Q: What does MACE-MPA-0 (machine-learned potential) give for CSi2O6 in C2?
A: The lowest optical phonon frequency at Γ (imaginary shown as negative) is 132.6 cm-1.

Q: What does DFT-PBE give for Co<sub>2</sub>CuAl<sub>2</sub> in I4/mmm?
A: The near-Fermi-level density of states (DOS, window half-width ≈ 0.2 eV) is 0.701 states/eV per atom, the spin polarization around the Fermi energy is -52.34 % and the largest atomic spin magnetic moment is 1.312 μB.

Task: estimate the WC result for wurtzite InP (-1% uniaxial deformation along [0001]).
Answer: calculated lowest direct bandgap 0.576 eV
In experiments on InP (P63mc), the band gap is 1.42 eV (nanostructure, 300 K, photoluminescence).

Task: estimate the PBE+U result for SrFe<sub>2</sub>P<sub>4</sub>O<sub>14</sub> in P-1 (NSP calculation) (remark: doubtful: it includes the strain energy of another functional's geometry).
Answer: energy difference E − E(FM start) 3286 meV per Fe atom

Task: estimate the DFT-PBE result for LaTaO4 in P-4m2.
Answer: atomic volume 12.8 Å³/atom
In experiments on LaTaO4 (Cmc21), the volume is 13.61 Å³/atom (diffraction).

Q: What does DFT-PBE give for Ge<sub>2</sub>In<sub>2</sub>O<sub>5</sub> in P-3m1 (remark: doubtful: the gap is so narrow that the bands may be inverted)?
A: The electron effective mass is 0.18 m_e.

Task: estimate the DFT (LDA) result for InBP<sub>2</sub> in R3m (biaxially strained by +2% in the (0001) plane).
Answer: E<sub>strained</sub> − E<sub>unstrained</sub> 6.088 meV atom⁻¹ and mean biaxial stress (tension positive) 2.892 GPa

Task: estimate the Tersoff (force field) result for Ge<sub>3</sub>Si<sub>5</sub> in Amm2 (-1.6% uniaxial deformation along [010]).
Answer: atomic volume 20.8 Å³/atom

Task: estimate the DFT-PBE result for LaYPt<sub>4</sub>Ga<sub>4</sub> in P4mm (+2% equibiaxial strain in (001), other strain components zero) (remark: doubtful: it includes the strain energy of another functional's geometry).
Answer: E<sub>strained</sub> − E<sub>unstrained</sub> -18.28 meV atom⁻¹

Q: What does DFT-PBEsol give for a sheet of Ga2TeSe (+1% biaxial strain in its plane)?
A: The lowest optical phonon frequency at Γ (imaginary shown as negative) is 47.96 cm-1.

Task: estimate the PET-OMat-S+D3(BJ) (machine-learned potential) result for NbOCl3 in P-421m.
Answer: atomic volume 23.4 Å³/atom
Experimentally, NbOCl3 (P-421m) has a volume of 23.43 Å³/atom (diffraction).

Q: What does SevenNet-l3i5 (machine-learned potential) give for Ni<sub>4</sub>AuAgSn<sub>4</sub> in Pm?
A: The VRH shear modulus G is 22.92 GPa, the Hill Young's modulus E<sub>H</sub> is 63.94 GPa, the ν (Hill average) is 0.395, the polycrystalline P-wave velocity is 3.697 km/s, the transverse sound velocity v<sub>t</sub> of the polycrystalline aggregate is 1.539 km/s and the θ<sub>D</sub>^el is 200.0 K.